Computed values

| Compound | Space group | Method | Remark | Volume [Å³/atom] | observed |
|---|---|---|---|---|---|
| pyrite-type PtSb2 | Pa-3 | DFT-PBE | - | 23 | volume 22.28 Å³/atom (diffraction) |
| Na3Sn2ClF6 | R-3c | DFT-r2SCAN | - | 17 | - |
| chalcopyrite ZnGeAs2 | I-42d | PBE0 | - | 23 | volume 22.40 Å³/atom (diffraction) |
| rhodochrosite (MnCO3) | - | BEEF-vdW | - | 11 | volume 10.29 Å³/atom (295 K, diffraction) |
| Li | Im-3m | DFT-r2SCAN | - | 21 | volume 21.61 Å³/atom (293 K, diffraction) |
| Na2CdGe2Se6 | Cc | optB86b-vdW | - | 27 | volume 27.11 Å³/atom (296 K, diffraction) |
| PrNi5 | P6/mmm | DFT (LDA) | - | 13 | volume 14.12 Å³/atom (diffraction) |
| 211 MAX phase Ti2AlC | - | rev-vdW-DF2 | - | 14 | - |
| CaAlSiN3 | Cc | OFR2 | - | 12 | - |
| kosmochlor (NaCrSi2O6) | - | PBE+U | - | 11 | volume 10.50 Å³/atom (297 K, diffraction) |
| rhombohedral TiF3 | R-3c | MACE-MPA-0 (a learned potential that was trained on PBE), at its own relaxed structure and not DFT's | in space group Pm-3m | 16 | volume 14.53 Å³/atom (diffraction) |
| zinc bromide ZnBr2 | I41/acd | revTPSS | it relaxed far from the starting structure | 38 | volume 29.42 Å³/atom (diffraction) |
| beryllium carbide Be2C | Fm-3m | DFT-PBEsol | - | 7 | volume 6.77 Å³/atom (diffraction) |
| alpha-Na2IrO3 | - | vdW-DF3-opt2 | - | 11 | - |
| B2 TmAu | - | DFT-PBE | - | 22 | volume 21.73 Å³/atom (diffraction) |
| intermetallic Sc5Sn3 | P63/mcm | MACE-MPA-0 (a learned potential that was trained on PBE), at its own relaxed structure and not DFT's | - | 24 | volume 22.85 Å³/atom (diffraction) |
| Na2ZnGe2Se6 | I4/mcm | r2SCAN+D4 | - | 26 | volume 25.62 Å³/atom (293 K, diffraction) |
| Cu2CdSiS4 | Pmn21 | DFT-r2SCAN | - | 19 | volume 19.24 Å³/atom (diffraction) |
| Li2GeO3 | Cmc21 | MS2 | - | 11 | volume 10.66 Å³/atom (diffraction) |
| Sb2O5 | C2/c | B3LYP | - | 12 | volume 11.37 Å³/atom (diffraction) |
| intermetallic Rh2TiSn | I4/mmm | PET-OMATPES (a learned potential that was trained on r2SCAN), at its own relaxed structure and not DFT's | - | 16 | - |
| NiSO4 | Cmcm | PET-OMATPES (a learned potential that was trained on r2SCAN), at its own relaxed structure and not DFT's | - | 11 | volume 10.68 Å³/atom (diffraction) |
| Heusler Pd2HfAl | Fm-3m | PET-MAD (a learned potential that was trained on r2SCAN), at its own relaxed structure and not DFT's | - | 16 | - |
| niobium iodide NbI5 | P-1 | r2SCAN-L | - | 42 | volume 37.95 Å³/atom (diffraction) |